DFT results

Within LDA, VS$_2$ (P$\bar{6}$m2) (constrained to the MoS$_2$ lattice) is found to have a net magnetic moment of 0.08 μB per atom.

Ti$_2$Fe$_2$RhPdAl$_2$ (P$\bar{4}$m2) was studied in HSE06 (remark: doubtful), where its net magnetic moment equals 0.12 μB per atom.

Within PBEsol, Mn3Si (Fm-3m) (-1% uniaxial strain along [111]) (remark: doubtful) is found to have a net magnetic moment of 0.27 μB per atom.

TiVO4 (P212121) was studied in PBEsol, where its net magnetic moment equals 0.17 μB per atom.

Within r²SCAN, Fe$_3$Pb$_2$ (R$\bar{3}$m) (constrained to the Fe$_3$Sn$_2$ lattice) is found to have a net magnetic moment of 1.41 μB per atom.

Experiment gives unstrained Fe0.5Ni0.5 (alloy, Fm-3m) a saturation moment per atom of 1.69 μB (experimental value quoted from Swartzendruber et al.). Within r²SCAN, L10 NiFe (P4/mmm) (-1.5% uniaxial strain along [100]) (remark: not the ground state) is found to have a net magnetic moment of 0.08 μB per atom.

Within PBEsol, MnFe$_8$Pt (Cmmm) is found to have a net magnetic moment of 2.18 μB per atom.

Ni$_5$Au (P4/mmm) was studied in PBEsol, where its net magnetic moment equals 0.46 μB per atom.

Within PBEsol, VO2 (Cmcm) (+2.25% biaxial strain in the (001) plane) is found to have a net magnetic moment of 0.33 μB per atom.

MnTiVO$_4$ (Cm) was studied in HSE06 (remark: not the ground state), where its net magnetic moment equals 1.02 μB per atom.

In experiments on NiTiO3 (R-3), the saturation moment per atom is 0.446 μB (in a saturating field, 1.5 K, pulsed-field magnetisation). NiTiO$_3$ (Pnma) was studied in PBEsol, where its net magnetic moment equals 0.40 μB per atom.

In the lab, unstrained Fe (bcc α) shows a saturation moment per atom of 2.2 μB. Within LDA, Fe (Fm-3m) (+0.5% uniaxial strain along [111]) (remark: doubtful) is found to have a net magnetic moment of 0.27 μB per atom.

FeCo$_8$ (I4/mmm) was studied in HSE06, where its net magnetic moment equals 1.98 μB per atom.

Within PBEsol, Fe3Co3Pd2 (P4mm) (at 3 GPa) is found to have a net magnetic moment of 1.74 μB per atom.

Within AM05, Fe5Pt3 (C2/m) is found to have a net magnetic moment of 1.85 μB per atom.

When unstrained Fe3Ge (hexagonal DO19, P63/mmc) is measured, the saturation moment per atom is 1.637 μB (5 K, VSM magnetometry). Within PBEsol, hexagonal Fe$_3$Ge (-1.2% [0001] uniaxial strain) is found to have a net magnetic moment of 1.54 μB per atom.